- tetragonal Sr$_{2}$SnNbO$_{6}$ (P4/mmm, tetragonal): PBE ΔH$_{f}$ -2.46 eV atom⁻¹
- CsCl-type RhMg: PBE ΔH$_{f}$ -0.45 eV atom⁻¹
- rhombohedral LaOF (R$\bar{3}$m, rhombohedral): BLYP ΔH$_{f}$ -4.11 eV atom⁻¹; vs measured: formation enthalpy = -1211 kJ/mol (powder, 298 K, oxide melt drop solution calorimetry)
- trigonal Cd$_{3}$Zn$_{3}$STe$_{5}$ (P3m1, trigonal): PET-OMat-S+D3(BJ) (machine-learned potential) ΔH$_{f}$ -0.40 eV atom⁻¹
- monoclinic YAl$_{3}$O$_{6}$ (C2/m, monoclinic): TPSS (remark: doubtful: it includes the strain energy of another functional's geometry) ΔH$_{f}$ -3.15 eV atom⁻¹
- trigonal LaYS$_{3}$ (P3m1, trigonal): PBEsol ΔH$_{f}$ -2.10 eV atom⁻¹
- orthorhombic InAu$_{3}$S$_{2}$ (Pmma, orthorhombic): PBEsol+D3(BJ) (remark: doubtful: it includes the strain energy of another functional's geometry) ΔH$_{f}$ 0.10 eV atom⁻¹
- Zn2GeTe3 (P3m1): SevenNet-0 (machine-learned potential) (remark: doubtful: it includes the strain energy of another functional's geometry) ΔH$_{f}$ -0.32 eV atom⁻¹